DFT-PBEsol gives orthorhombic ScTaIn2As2 [F222, #22] a cell length a of 5.319 Å, a unit cell dimension b of 9.119 Å, a lattice parameter c of 9.338 Å, a D_calc of 8.877 g/cm^3, a mean distance to the closest neighbouring atom of 2.791 Å and a shortest As–neighbor distance in the first coordination shell of 2.789 Å.

DFT-PBEsol predicts that monoclinic Pb6SSe2Te3 [C2/m, #12] (+1.2% (001) biaxial strain) has a cell length a of 7.734 Å, a unit cell dimension b of 13.39 Å, a lattice parameter c of 7.557 Å, a D_calc of 8.196 g/cm^3, a mean distance to the closest neighbouring atom of 3.065 Å and a shortest Se–neighbor distance in the first coordination shell of 3.070 Å.

As measured, CoFe (wairauite, Pm-3m) has a density of 8.23 g/cm³ (calculated from X-ray cell). DFT-PBE gives orthorhombic CoFe [Amm2, #38] a cell length a of 2.830 Å, a unit cell dimension b of 4.017 Å, a lattice parameter c of 12.05 Å, a D_calc of 8.350 g/cm^3, a mean distance to the closest neighbouring atom of 2.436 Å and a shortest Fe–neighbor distance in the first coordination shell of 2.428 Å.

In the lab, Ni5Ga3 (Cmmm) shows a = 6.72, b = 7.53, c = 3.77 Å (diffraction, on the paper's own axes). DFT-PBE gives orthorhombic Ni5Ga3 [Cmmm, #65] (+2% axial strain in the [100] direction) a cell length a of 6.913 Å, a unit cell dimension b of 7.495 Å, a lattice parameter c of 3.719 Å, a D_calc of 8.663 g/cm^3, a mean distance to the closest neighbouring atom of 2.478 Å and a shortest Ga–neighbor distance in the first coordination shell of 2.430 Å.

When unstrained SnO2 (P42/mnm) is measured, the density is 6.95 g/cm³ (298 K). DFT-PBEsol gives monoclinic tin dioxide [C2, #5] (-2% (001) biaxial strain) a cell length a of 8.523 Å, a unit cell dimension b of 13.85 Å, a lattice parameter c of 5.830 Å, a D_calc of 3.160 g/cm^3, a mean distance to the closest neighbouring atom of 1.948 Å and a shortest O–neighbor distance in the first coordination shell of 1.939 Å.

DFT-PBEsol gives orthorhombic Pd2NiB3 [Cmcm, #63] a cell length a of 3.185 Å, a unit cell dimension b of 23.17 Å, a lattice parameter c of 3.057 Å, a D_calc of 8.950 g/cm^3, a mean distance to the closest neighbouring atom of 1.997 Å and a shortest B–neighbor distance in the first coordination shell of 1.739 Å.

DFT-PBE gives rhombohedral Hf2Ti3N5 [R-3m, #166] (+2% (0001) biaxial strain) a cell length a of 3.160 Å, a lattice parameter c of 37.20 Å, a D_calc of 8.833 g/cm^3, a mean distance to the closest neighbouring atom of 2.197 Å, a shortest Ti–neighbor distance in the first coordination shell of 2.170 Å and a maximum first-shell bond length around titanium of 2.199 Å.

Experimentally, unstrained CaCd2As2 (CaAl2Si2 type, P-3m1) has a = 4.391, c = 7.184 Å (X-ray diffraction) and a density of 5.74 g/cm³ (X-ray density, X-ray diffraction). DFT-PBE predicts that CaCd2As2 [P-3m1] (+3% biaxial strain in the (0001) plane) has a cell length a of 4.585 Å, a lattice parameter c of 7.081 Å, a D_calc of 5.342 g/cm^3, a mean distance to the closest neighbouring atom of 2.863 Å, a shortest Ca–neighbor distance in the first coordination shell of 3.127 Å and a maximum first-shell bond length around calcium of 3.127 Å.